At the DFT-PBEsol level, CeMnFeGe₂ (I4̄m2) shows a volume per atom of 16.3 Å³ per atom.

At the PET-OMat-S (machine-learned potential) level, Nb₄Ni₃ (P6/mmm) (remark: without LO-TO splitting) shows a highest phonon wavenumber at q = 0 (without LO–TO splitting) of 361 cm^-1.

According to sX-LDA, Hf₂TaWS₈ (P3m1) has a mean density of states in a window of roughly ±0.4 eV centred on E_F of 0.265 states/eV per atom.

At the DFT-r2SCAN level, In₂GaAlSb₄ (Amm2) shows a lattice constant a of 4.496 Å, a unit-cell parameter b of 8.983 Å, a cell length c of 12.71 Å, a D_calc of 5.263 g/cm^3, an avg. NN distance r_NN of 2.719 Å and a distance from antimony to the closest atom in its first coordination shell of 2.683 Å.

At the PBEsol+DMFT level, CaCo₂Sn₇ (I4/mmm) shows a theoretical E_gap of 0.00 eV.

At the vdW-DF3-opt1 level, BeCaO₂ (I4̄2d) (biaxial ε_∥ = +1%, (001) plane) shows an E_strain of 1.561 meV/atom and a mean in-plane stress σ_∥ (positive = tensile) of 2.644 GPa.

At the mBEEF level, AgBi₂ (P3̄m1) (cell parameters taken from HgBi₂) (remark: doubtful) shows a ⟨v_F⟩ of 7.362 10⁵ m/s.

According to DFT-PBEsol, Y₂CoWO₆ (R3̄) (spin-polarized, FM) has a net magnetization of 0.30 μB/atom.

According to DFT-r2SCAN, In4Sn4Bi3Sb (P-43m) (at 0.5 GPa) has a lattice constant a of 7.336 Å, a D_calc of 7.077 g/cm^3, an avg. NN distance r_NN of 3.154 Å, a distance from bismuth to the closest atom in its first coordination shell of 3.201 Å, a maximum distance from Bi to its first-shell neighbors of 3.201 Å and a relative volume variation of -1.289 %.

According to DFT-PBEsol, Ni₂PdIn₂ (P3m1) has a wavenumber of the lowest-lying optical phonon at the Brillouin zone centre (negative if imaginary) of 68.04 cm^-1.

According to DFT (LDA), L12 Ni₃Sn (uniaxial strain ε = +1.2% along [001]) has a ⟨v_F⟩ of 1.449 10⁵ m/s.

At the DFT-PBEsol level, RbMnTe₂ (I4̄m2) shows a D_calc of 4.970 g/cm^3, an avg. NN distance r_NN of 2.873 Å, a lattice constant a of 4.330 Å and an average Te-site bond length (2 nearest neighbors) of 2.593 Å. Measurements on it find a = 4.539, c = 15.055 Å (single crystal, single-crystal X-ray diffraction).

At the DFT-r2SCAN level, Pu2InGa (P4/mmm) (remark: doubtful: it relaxed to a cell whose proportions differ from the given one's by over 8%) shows a heat of formation of -0.48 eV atom⁻¹.

At the G0W0+BSE level, NaS₂TaO₇ (Cmcm) shows an E_B of the lowest-lying direct exciton of 0.981 eV, an E_X (lowest bright state) of 3.787 eV, a power reflection coefficient at 589 nm of 10.26 % and an index of refraction at 589 nm of 1.943.

According to DFT-PBEsol, SrSnF₆ (R3̄) (remark: doubtful) has a hole effective mass (harmonic mean over directions) of 6.118 mₑ.

At the DFT-PBEsol level, RePd5 (Cmmm) (+1.2% biaxial strain in the (001) plane) shows a volume per atom of 14.6 Å³ per atom.

According to MS0, Sr2VInAl2S8 (P-42m) has a net magnetization of 0.14 μB/atom.

At the HISS level, C₉H₁₁ClN₂O (P1̄) (at 1 GPa) shows a theoretical smallest direct gap of 3.942 eV.

According to DFT (LDA), cesium tetrafluoroarsenate(III) (C2) (remark: doubtful: it relaxed to a cell whose proportions differ from the given one's by over 8%) has a heat of formation of -2.59 eV atom⁻¹.

At the DFT-PBEsol level, Ag₃BrI₂ (Imm2) (remark: without LO-TO splitting) shows a highest phonon wavenumber at q = 0 (without LO–TO splitting) of 136 cm^-1.

According to DFT-HSE06, CaZnOTe (P63mc) (on the lattice of SrZnOTe) has a theoretical E_gap of 2.50 eV.

At the r2SCAN+rVV10 level, tungsten hexachloride (R3̄) (at 3 GPa) (remark: doubtful) shows an electron band mass of 1.04 mₑ.

According to DFT-r2SCAN, CoSnH₆ (R3̄) has a bulk modulus B_0 of 41 GPa.

According to rMS-RPBEl, strontium plumbate (Pm3̄m) has a theoretical E_gap of 0.00 eV. Experiment gives SrPbO3 (Pnma) a band gap of 1.76 eV (optical).